Computed values

crystal & space group & system & method & result & measured \\
\hline
NiTlBi2 & Pnma & - & r2SCAN & shear modulus 9 GPa; Young's modulus 25 GPa & - \\
PtCu3 & Pm-3m & - & r2SCAN & ΔH$_{f}$ -0.2 eV atom⁻¹ & formation enthalpy = -43.19 kJ/mol, or -0.1119 eV/atom (powder, direct synthesis calorimetry) \\
HfTi$_{12}$ & P6$_{3}$/m, no. 176 & - & r2SCAN & V/N 18 Å3/atom & - \\
Sc$_{2}$SiO$_{5}$ & Pnnm, no. 58 & - & HSEsol & calculated E$_{g}$^dir 6.59 eV; density 3.09 g cm⁻³; formation energy ΔE$_{cp}$ relative to the most competing phases 46 meV atom⁻¹ & Sc2SiO5 (C2/c): density = 3.49 g/cm³ \\
W5RuOsIr5 & P2/m & - & r2SCAN & V/N 15 Å3/atom & - \\
chalcopyrite AgInSe2 & I-42d & - & r2SCAN & electronic dielectric permittivity ε$_{el}$ (r2SCAN meta-GGA) 8.45 & electronic permittivity = 7.2 (298 K) \\
Li2ZnF4 & Fd-3m & (210) surface & r2SCAN & surface formation energy 0.7 J/m2 & - \\
14H-SiC & P3m1 & - & r2SCAN & shear modulus 203 GPa; Young's modulus 469 GPa & SiC (phase not stated): Young's modulus = 420 GPa (ceramic); SiC (α (mainly 6H), P63mc): shear modulus = 195 GPa (ceramic, hot-pressed, Al-based sintering aid, ultrasonic wave speeds) \\
CoPdO$_{2}$ delafossite & - & - & r2SCAN & ΔH$_{f}$ -1.1 eV atom⁻¹ & - \\
KNaBa$_{4}$Ir$_{2}$O$_{12}$ & P$\bar{1}$, no. 2 & - & r2SCAN & magnetic moment per atom 0.0 μB per atom & - \\
Cr3Si5B & Pmmm & - & r2SCAN & density 5.19 g cm⁻³; formation energy ΔE$_{cp}$ relative to the most competing phases 20 meV atom⁻¹; cohesive energy (E$_{coh}$) 4.71 eV atom⁻¹; density of states at the Fermi energy 0.10 per eV per atom & - \\
anatase-type ZrO$_{2}$ & - & - & r2SCAN0 & ΔH$_{f}$ -3.8 eV atom⁻¹ & ZrO2 (phase not stated): formation enthalpy = -1101.3 kJ/mol (298 K) \\
Sr$_{3}$Y$_{8}$GeF$_{32}$ & Pm, no. 6 & - & r2SCAN0 & magnetic moment per atom 0.0 μB per atom & - \\
Ir2Zn2B & P4/mbm & face: (0 0 1) & a learned potential, on slabs that it relaxed and DFT didn't & mean surface energy γ of the equilibrium morphology (slabs relaxed by ML force field, not by DFT) 2.25 J/m2; surface area share of the dominant form in the equilibrium morphology (slabs relaxed by ML potential, not DFT) 42 %; flatness of the Wulff polyhedron based on surface slabs relaxed only with a machine-learned force field 1.08; elongation of the equilibrium crystal shape from slabs relaxed with a machine-learned potential rather than DFT 1; equilibrium morphology sphericity (slabs optimised by ML potential, not by DFT) 0.97; Wulff area fraction of {001} from slabs relaxed with a machine-learned potential and not with DFT 16 % & - \\
Co$_{21}$Cu$_{6}$Al$_{25}$Ge$_{2}$ & Pmmm, no. 47 & - & r2SCAN & ΔH$_{f}$ -0.4 eV atom⁻¹ & - \\
KGaSe$_{2}$ & C2/c, no. 15 & - & r2SCAN & V/N 29 Å3/atom & - \\
Hf$_{3}$PdGe$_{3}$ & C2/m, no. 12 & - & r2SCAN & magnetic moment per atom 0.0 μB per atom & - \\
PbSb$_{2}$Te$_{4}$ & R$\bar{3}$m, no. 166 & - & r2SCAN+rVV10 & density 6.87 g cm⁻³; formation energy ΔE$_{cp}$ relative to the most competing phases 7 meV atom⁻¹; cohesive energy (E$_{coh}$) 2.90 eV atom⁻¹ & - \\
InAl$_{3}$As$_{4}$ & Pmn2$_{1}$, no. 31 & - & HSE06 & calculated VBM–CBM gap 2.1 eV & - \\
KSr$_{7}$V$_{4}$O$_{16}$TeI & Cm, no. 8 & - & r2SCAN & density 4.06 g cm⁻³; cohesive energy (E$_{coh}$) 5.59 eV atom⁻¹ & - \\
Bi2Te3 & R-3m & - & HSE06+D3 & magnetic moment per atom 0.0 μB per atom & - \\
Y$_{2}$ScN$_{3}$ & P$\bar{3}$m1, no. 164 & - & the study of doping limits (r2SCAN, against HSE06's band edges) & upper limit of the Fermi level under n-type doping, measured down from the CBM -2.31 eV; p-type Fermi-level pinning energy above the valence-band maximum 0.16 eV; larger of the n-type and p-type doping limits 0.16 eV & - \\
Cs$_{7}$Ca$_{2}$H$_{11}$ & C2/m, no. 12 & - & r2SCAN+rVV10 & V/N 26 Å3/atom & - \\
CaAl$_{3}$ (10$\bar{1}$1) & R$\bar{3}$m, no. 166 & - & r2SCAN & surface formation energy 0.9 J/m2 & - \\
WMoO6 & P21/c & (001) surface & r2SCAN+rVV10 & ionization energy (IE) calculated with a semilocal XC functional 8.44 eV; electron affinity χ from a semilocal functional 6.27 eV & - \\
ZrAl4C4 & P-3m1 & - & r2SCAN & shear modulus 137 GPa; Young's modulus 329 GPa & - \\
PbTa$_{2}$S$_{4}$ & R32, no. 155 & - & r2SCAN+rVV10 & calculated VBM–CBM gap 0.0 eV & - \\
MnSn$_{4}$O$_{4}$(PO$_{4}$)$_{5}$ & P1, no. 1 & - & HSE06 & calculated VBM–CBM gap 1.7 eV & - \\
KBaBiWO$_{6}$ & R3, no. 146 & - & DD-r2SCANH with spin-orbit coupling & calculated VBM–CBM gap 3.2 eV & - \\
MgSc7In23TcS48 & R3 & - & r2SCANh & calculated VBM–CBM gap 2.0 eV & - \\
(NH$_{4}$)$_{3}$CsSn$_{4}$F$_{12}$ (011) & P1, no. 1 & - & r2SCAN & surface formation energy 0.1 J/m2 & - \\
Al$_{4}$HfS$_{8}$ & P2/m, no. 10 & element: S, face: (0 0 1) & r2SCAN+D4 & surface V_S formation energy 3.30 eV & - \\